Benchmark for C6H14Cl3N2NaO8 (P-1)

Volume. Calculations give 10.4 Å³/atom with r²SCAN+rVV10. Measurements give 10.90 Å³/atom (200 K, diffraction).